Calculated properties

Al$_4$ZnSb$_4$Te in R3m, #160 was studied in GGA-PBEsol, where its mean atomic volume equals 29.1 Å^3/atom.
Fe$_3$Mn$_2$Ge in P6$_3$/mmc, #194 was studied in GGA-PBEsol (remark: without LO-TO splitting), where its highest Γ-point phonon frequency equals 441 1/cm.
Within GGA-PBEsol, TiZrSnBaO$_6$ in P4mm, #99 (ε$_{biax}$ = -2.25% in the (001) plane, all other strains zero) (remark: doubtful) is found to have an electron band mass of 0.75 m0.
Within GGA-PBEsol, GaIn$_5$P$_4$Sb$_2$ in Pmm2, #25 is found to have a formation enthalpy of -0.13 eV atom⁻¹.
Within HSE06, AuAg4Zn4 in I4/mmm is found to have a mean atomic volume of 16.3 Å^3/atom.
AlGa$_6$P$_3$As$_4$ in Imm2, #44 was studied in PET-MAD-S 1.6 (machine-learned potential), where its lowest ω$_{opt}$(Γ) (< 0 if imaginary) equals 50.95 1/cm.
Al$_3$N$_2$As in I$\bar{4}$m2, #119 (under biaxial strain of -0.75% in the (001) plane) was studied in PET-OMAD-S (machine-learned potential), where its mean atomic volume equals 13.7 Å^3/atom.
Within HSE06+D3(BJ), C$_4$H$_5$N$_3$O$_2$ in P1, #1 (at a pressure of 3 GPa) is found to have a mean atomic volume of 8.3 Å^3/atom. In experiments on C4H5N3O2 (P1) at ambient pressure, the volume is 9.69 Å³/atom (105 K, diffraction).
Within PET-MAD-S 1.6 (machine-learned potential), Hg$_4$SSe$_2$Te in R3m, #160 (remark: without LO-TO splitting) is found to have a highest Γ-point phonon frequency of 240 1/cm.
C$_{10}$H$_8$Br$_2$F$_2$Sb$_2$Ni in P$\bar{1}$, #2 was studied in LDA, where its electronic DOS in a window of about ±0.4 eV centered on the Fermi energy equals 0.206 states/eV per atom and its largest on-site spin moment equals 0.000 Bohr magnetons.
Within GGA-PBEsol, Mg2HfAl in P4/mmm (on the lattice of Mg2HfIn) is found to have an electronic DOS in a window of about ±0.2 eV centered on the Fermi energy of 0.453 states/eV per atom and a ⟨v$_F$⟩ of 5.128 10⁵ m/s.
Ru$_2$LuBP in Cmcm, #63 was studied in HISS, where its electronic DOS in a window of about ±0.2 eV centered on the Fermi energy equals 0.308 states/eV per atom.